Calculated properties

Within r2SCAN, EuAgSF [P4/nmm] is found to have an incompressibility of 69 GPa.
La2GdPb9 [P-3m1] was studied in PBEsol, where its incompressibility equals 55 GPa.
ZnNiNa2O4 [P2/m, monoclinic] was studied in HISS, where its incompressibility equals 138 GPa.
Within BEEF-vdW, ScCsTe2 [P6_3/mmc, hexagonal] is found to have an incompressibility of 27 GPa.
MnSb2 [I4/mcm, tetragonal] was studied in HISS, where its incompressibility equals 58 GPa.
Within SevenNet-l3i5 (machine-learned potential), BaPbMgO2Br2 [Cm] is found to have an incompressibility of 29 GPa.
KN3 [R-3m, rhombohedral] was studied in PBEsol, where its incompressibility equals 18 GPa. When KN3 (I4/mcm) is measured, the bulk modulus is 18.6 GPa (powder, X-ray equation of state).
Within N12, RhSn2 [Fm-3m] is found to have an incompressibility of 110 GPa.
Within PBEsol, Sn2BiSbSe5 [Cm] is found to have an incompressibility of 40 GPa.
Within PBEsol, Mg2SiGeN4 [Pc] is found to have an incompressibility of 166 GPa.
RuW2Ta [C2/m, monoclinic] was studied in PBEsol, where its incompressibility equals 293 GPa.
Within r2SCAN, NbAlO4 [I4_1md, tetragonal] is found to have an incompressibility of 230 GPa.
Li2RbF3 [Immm, orthorhombic] was studied in PBEsol, where its incompressibility equals 49 GPa.
Within PBEsol, FeCrV4 [P4/mmm, tetragonal] is found to have an incompressibility of 233 GPa.
Tl3ClBr2 [P-3m1, trigonal] was studied in PBEsol, where its incompressibility equals 22 GPa.
ZnRu3Si2 [P4/mmm, tetragonal] was studied in PBEsol, where its incompressibility equals 242 GPa.